DFT results

GaPSe4 (P-42c) / HSE06 / computed direct band gap 2.48 eV
Nb2TaN4 (P4/mmm), wavelength: 633, thickness: 10 / PBEsol, from the optical spectrum / plasma frequency ω_p of the free electrons 7.28 eV
Ti2Cu3PbO7 (P63/mcm) / r2SCAN / volume 12.1 Å³ per atom
IrSrO3 (Cmcm) / HSE06 / computed band-gap energy 1.27 eV; vs experiment: IrSrO3 (Pnma): band gap 0 eV (a metal, no gap)
Zn2Mg3Sr (P6/mmm) / r2SCAN / heat of formation -0.15 eV/atom
YMg3Hf12C4N12 (R-3m) / r2SCAN / heat of formation -1.66 eV/atom
Co2CaSrN2 (P4/mmm), temperature: 300, mass of: Ca, mass: 87.6 / Boltzmann equation in r²SCAN, with Ca's mass set to 87.6 (remark: without scattering by spins) / average lattice thermal conductivity at 300 K (BTE, r2SCAN) with the atomic mass of one element changed 26.43 W/(m K) / lattice thermal conductivity along the most conductive direction at 300 K (BTE, r2SCAN, atomic mass of one element changed) 59.97 W/(m K) / r2SCAN BTE phonon thermal conductivity κ_ph in the direction of poorest heat conduction at 300 K, with one element assigned a different mass 9.66 W/(m K) / κ_L,max/κ_L,min at 300 K (r²SCAN, BTE, mass of one element modified) 6.21 / isotopically pure average lattice thermal conductivity at 300 K (r2SCAN, BTE, one element's mass changed) 26.99 W/(m K) / r2SCAN phonon thermal conductivity in the a direction at 300 K from Boltzmann transport theory with one element's mass artificially altered 9.66 W/(m K)
Sr3Ti2SiB6O18 (P-1) / r2SCAN / bulk modulus B_0 126 GPa
Zn15In2P12 (F222) / r2SCAN / clamped-ion permittivity ε_∞ computed with the r2SCAN functional 11.65
ZnTlCsSiTe4(010) surface (C2/c) / r2SCAN / surface energy 0.02 J m⁻²
Na4Li3Mo3O12Cl (P-43n) / HSE06 / computed band-gap energy 6.22 eV
Ta2Ca2O6F (Fd-3m) / r2SCAN / calculated density 6.71 g/cc / energy relative to competing phases 77 meV atom⁻¹ / E_coh per atom 6.76 eV/atom / D(E_F) 0.14 per eV per atom